First-principles data

compound; space group; system; expt.; functional; remark; ω_max(Γ) [cm-1]
stannite Cu2CdSiTe4; I-42m; +0.5% (001) biaxial strain; -; r2SCAN; without LO-TO splitting; 348
Li2MgBr4; Cmmm; +1.5% shear strain between [100] and [001]; -; PBE0; without LO-TO splitting; 336
Be4TeO7; F-43m; -; -; r2SCAN; without LO-TO splitting; 981
alpha′-Ag3In; Pm-3m; -1% uniaxial strain along [111]; -; HSE06; "doubtful: the k-mesh, or the interpolation on it, may be too coarse; without LO-TO splitting"; 147
Pb2GeSSe5; P3m1; -; -; rVV10; without LO-TO splitting; 179
ZnTe; F-43m; +2.25% shear strain between [110] and [001]; unstrained ZnTe (zinc blende, F-43m): highest zone-centre phonon 177 cm⁻¹ (single crystal, 300 K, off-resonance Raman); PBEsol; without LO-TO splitting; 184
Fr3LaF6; I4/m; -; -; r2SCAN; without LO-TO splitting; 433
CsRbK2Cd4As4; C2/m; -; -; MACE-MPA-0 (machine-learned potential); without LO-TO splitting; 191